We ran WC on NiPtCoMn in #74 and found that its density of states within about 0.2 eV of the Fermi level is 1.271 states/eV per atom, its spin polarisation near the Fermi level is 13.05 % and its largest spin moment on one atom is 2.910 μB.

We ran DFT (PBE) on Ba2LaTaO6 in R-3 (at 16 GPa) and found that its volume is 14.9 Å³/atom.

When M'-YTaO4 in P2/c (at 2.5 GPa) is calculated with DFT (PBE), the hole mass (harmonic mean over directions) is 1.957 m_e.

When magnesium metasilicate in #12 (biaxial ε∥ = -3%, (100) plane) is calculated with rigid-ion Morse (force field), the volume is 10.0 Å³/atom. In the lab, unstrained MgSiO3 (Pbca) shows a volume of 10.41 Å³/atom (diffraction).

We ran DFT (PBEsol) on NbTa4HfC6 in #156 (+1.2% [11-20] uniaxial strain) and found that its density of states within about 0.4 eV of the Fermi level is 0.304 states/eV per atom, its energy relative to the unstrained cell is 2.432 meV/atom and its uniaxial stress, positive in tension is 5.841 GPa.

We ran HSE06@PBE on ordered Sn0.5Ge0.5Se in #160 (remark: doubtful: the step to a band edge, which was taken from another method's bands, may not hold here) and found that its computed smallest direct gap is 0.318 eV.

When GeBi2Sb2Te7 in #156 is calculated with rVV10 (remark: doubtful: the gap is so narrow that the bands may be inverted), the electron effective mass is 0.10 m_e.

We ran rVV10 on MoPtTe4 in P-6m2 (remark: without LO-TO splitting) and found that its highest zone-center phonon is 253 cm-1.

We ran DFT (PBEsol) on hexagonal gallium nitride and found that its elastic Debye temperature is 615.9 K. As measured, GaN (P63mc) has a Debye temperature of 608 K.

We ran DFT (PBE) on a free-standing 2D crystal of aluminum oxychloride and found that its electron affinity is 1.87 eV.

When Au8O3S in #111 (biaxial ε∥ = -1.6%, (001) plane) is calculated with PET-OMat-S (machine-learned potential), the volume is 19.5 Å³/atom.

When Al2Au2YK in #8 is calculated with DFT (PBE), the mean distance from the Y site to its 16 nearest neighbours is 3.438 Å.

When titanium monosilicide in #65 is calculated with DFT-LDA, the volume is 13.8 Å³/atom.

When Ni8CoMn3 in #47 is calculated with DFT (PBEsol), the formation energy is -0.06 eV/atom.

We ran r2SCAN meta-GGA on RuTi2HfO8 in #6 and found that its volume is 11.0 Å³/atom.

When WNbSi4 in #12 is calculated with r2SCAN meta-GGA, the lattice constant a is 8.611 Å, the lattice constant b is 3.240 Å, the lattice constant c is 6.492 Å, the density is 7.695 g/cm³, the mean distance to the nearest neighbour is 2.636 Å and the β of the conventional cell is 112.0 °.